DFT results

We ran r2SCAN+D3(BJ) on a Bi substitutional on Te (next to 3 Ga) in a sheet of Ga4In2Te3S3 (on 1 of 9 sublattice sites) (remark: doubtful) and found that its WF is 5.53 eV. When a Br substitutional on Cl (3-fold site) in alpha-Y2NCl3 (on 1 of 12 sublattice sites) is calculated with r2SCAN+D3(BJ)-ATM, the energy of substitution is 0.59 eV. We ran HSE on Co4MgGe6 (001) (I-42m, no. 121) (d_slab = 12.9 Å) and found that its D(E) averaged from about 0.2 eV below to about 0.2 eV above EF is 0.187 states/eV per atom. When an In substitutional on vanadium in scandium orthovanadate (C2/c, no. 15) (on 1 of 4 sublattice sites) is calculated with optPBE-vdW, the energy of substitution is 7.10 eV. When the (110) surface of LaYRuPd (F-43m) (9.9 Å film) is calculated with r2SCAN+SOC, the surface energy σ is 1.04 J/m². We ran r²SCAN on Tl2PbZrS4 (C2/c) and found that its lattice parameter a is 15.55 Å, its unit-cell parameter b is 8.274 Å and its unit-cell parameter c is 6.828 Å. In the lab, Tl2PbZrS4 (C2/c) shows a = 15.455, b = 8.214, c = 6.751 Å (on the paper's own axes). We ran r2SCAN+rVV10 on a sheet of SrGe2I6 (C2/m) (1 layer) and found that its average nearest-neighbor distance is 3.032 Å, its vertical distance between the top and bottom atoms is 3.724 Å, its lattice parameter a is 4.374 Å and its unit-cell parameter b is 22.99 Å. When the neutral H vacancy in BiZnSrH (P3m1, no. 156) (36-atom supercell, referenced to the pure elements) is calculated with r2SCAN+SOC (remark: doubtful: it includes the strain energy of another functional's geometry), the E_f is 0.77 eV.